Computed values

CHfN3Ti3 (Pm-3m, cubic) by DFT-PBEsol → V/N 10.0 A^3/atom
AsLiSr (P4/nmm, tetragonal) by HISS+SOC → V/N 23.2 A^3/atom; vs observed: AsLiSr (Pnma): volume = 23.13 Å³/atom (295 K, diffraction)
AsKNa2 (R3m, rhombohedral) by OFR2 → V/N 30.3 A^3/atom
Au4Al (Cmmm) by GAM → density of states within about 0.2 eV of the Fermi energy 0.274 states/eV per atom
Cu2MgY (Fm-3m, cubic) by PET-OMAD-S (machine-learned potential) → V/N 17.7 A^3/atom
cubic Li3Sb by GW (G0W0 from PBE) → calculated band gap 1.29 eV; vs observed: band gap = 1.25 eV (β)
As2Cs2Ga2O (C2/m, monoclinic), sheared by +6.75% between the [100] and [010] axes by mTASK → calculated minimum vertical band gap 1.859 eV
SrYAl4 (I-4m2) by PET-OMat-S (machine-learned potential) → formation enthalpy -0.28 eV per atom
Co2NiSn4 (R-3m) by DFT-r2SCAN → lowest q = 0 optical phonon frequency ν_opt (minus sign if imaginary) 96.19 cm-1
BrCsF2 (Pnnm, orthorhombic), under an applied pressure of 8 GPa by HSE06+BSE → exciton binding energy (lowest direct state) 2.733 eV, EX (lowest bright state) 3.910 eV
Cd4S3Se (Pmm2, orthorhombic) by Stillinger-Weber (force field) → lowest q = 0 optical phonon frequency ν_opt (minus sign if imaginary) 86.25 cm-1
Li2Se3SnSrTe (Cm, monoclinic) by BLYP (remark: doubtful: it relaxed to a cell whose proportions differ from the given one's by over 8%) → effective mass of electrons 0.54 m₀